{"compound": "Ta4CrC5", "space_group": "R-3m", "method": "LDA", "remark": "doubtful: it includes the strain energy of another functional's geometry", "formation energy [eV per atom]": -0.48}
{"compound": "Ga7P4As3", "space_group": "R3m", "method": "LDA", "formation energy [eV per atom]": -0.36}
{"compound": "MgCu2TiO4", "space_group": "P-6m2", "method": "PBE", "formation energy [eV per atom]": -1.65}
{"compound": "Cr2RuB2", "space_group": "Cmcm", "method": "PBE", "formation energy [eV per atom]": -0.37}
{"compound": "Ca2ZrSnO6", "space_group": "I4/m", "method": "r2SCAN", "formation energy [eV per atom]": -3.03}
{"compound": "NiPt", "space_group": "R-3m", "method": "LAK", "remark": "doubtful: it includes the strain energy of another functional's geometry", "formation energy [eV per atom]": -0.21, "experiment": "NiPt (P4/mmm): formation enthalpy = -19 kJ/mol (298 K, calorimetry)"}
{"compound": "PbNdV2O5", "space_group": "P4/mmm", "method": "PBEsol", "formation energy [eV per atom]": -2.29}
{"compound": "ordered Si0.5Sn0.5", "space_group": "P6_3mc", "method": "LDA", "formation energy [eV per atom]": 0.15}